{"formula": "K2O", "sg": "Pnma", "xc": "GGA-PBEsol", "transverse sound velocity v_t of the polycrystalline aggregate [km s⁻¹]": 2.202, "Debye temperature from elastic wave velocities [K]": 270.4}
{"formula": "CsRbNaP", "sg": "P63mc", "xc": "GGA-PBEsol", "transverse sound velocity v_t of the polycrystalline aggregate [km s⁻¹]": 1.517, "Debye temperature from elastic wave velocities [K]": 152.9}
{"formula": "In3Al2P5", "sg": "I-4m2", "xc": "r²SCAN", "transverse sound velocity v_t of the polycrystalline aggregate [km s⁻¹]": 3.219, "Debye temperature from elastic wave velocities [K]": 372.8}
{"formula": "Sn4ZnPbS2Te4", "sg": "Cm", "xc": "GGA-PBEsol", "transverse sound velocity v_t of the polycrystalline aggregate [km s⁻¹]": 1.453, "Debye temperature from elastic wave velocities [K]": 156.7}
{"formula": "BaCo2Sn2", "sg": "I4/mmm", "xc": "GGA-PBEsol", "transverse sound velocity v_t of the polycrystalline aggregate [km s⁻¹]": 1.766, "Debye temperature from elastic wave velocities [K]": 210.5}
{"formula": "CsKGa2S4", "sg": "I422", "xc": "PET-OMAD-S (machine-learned potential)", "transverse sound velocity v_t of the polycrystalline aggregate [km s⁻¹]": 2.025, "Debye temperature from elastic wave velocities [K]": 229.5}
{"formula": "Ga3P2As", "sg": "Pmn21", "xc": "GGA-PBEsol", "transverse sound velocity v_t of the polycrystalline aggregate [km s⁻¹]": 3.295, "Debye temperature from elastic wave velocities [K]": 395.0}
{"formula": "MgHgSn2As4", "sg": "I-4", "xc": "GGA-PBEsol", "transverse sound velocity v_t of the polycrystalline aggregate [km s⁻¹]": 1.966, "Debye temperature from elastic wave velocities [K]": 216.2}
{"formula": "Hf2ZrTi6CN2", "sg": "Cm", "xc": "PET-OMat-S (machine-learned potential)", "transverse sound velocity v_t of the polycrystalline aggregate [km s⁻¹]": 3.155, "Debye temperature from elastic wave velocities [K]": 421.8}
{"formula": "Hf2ZrIn9", "sg": "Fmmm", "xc": "PET-OMat-S (machine-learned potential)", "transverse sound velocity v_t of the polycrystalline aggregate [km s⁻¹]": 1.997, "Debye temperature from elastic wave velocities [K]": 233.5}
{"formula": "Rb2CaBrClI2", "sg": "Immm", "xc": "GGA-PBEsol", "transverse sound velocity v_t of the polycrystalline aggregate [km s⁻¹]": 1.425, "Debye temperature from elastic wave velocities [K]": 139.9}
{"formula": "InGaAlPTe3", "sg": "Cm", "xc": "GGA-PBEsol", "transverse sound velocity v_t of the polycrystalline aggregate [km s⁻¹]": 2.082, "Debye temperature from elastic wave velocities [K]": 225.1}
{"formula": "IrRh5Co4", "sg": "Cmmm", "xc": "PET-OMat-S (machine-learned potential)", "remark": "not the ground state", "transverse sound velocity v_t of the polycrystalline aggregate [km s⁻¹]": 3.178, "Debye temperature from elastic wave velocities [K]": 445.0}
{"formula": "TiTaAl2", "sg": "Cmmm", "xc": "r²SCAN", "transverse sound velocity v_t of the polycrystalline aggregate [km s⁻¹]": 3.310, "Debye temperature from elastic wave velocities [K]": 432.7}
{"formula": "MgTiO3", "sg": "Cmcm", "xc": "GGA-PBEsol", "transverse sound velocity v_t of the polycrystalline aggregate [km s⁻¹]": 4.115, "Debye temperature from elastic wave velocities [K]": 646.1, "lab value": "MgTiO3 (R-3): Debye temperature 687 K (from elastic constants, from the density and sound velocities measured by Liebermann); MgTiO3 (ilmenite structure, R-3): transverse speed of sound 4.49 km/s (polycrystal)"}
{"formula": "Y2ScCuAg2O6", "sg": "C2", "xc": "GGA-PBEsol", "transverse sound velocity v_t of the polycrystalline aggregate [km s⁻¹]": 2.525, "Debye temperature from elastic wave velocities [K]": 344.5}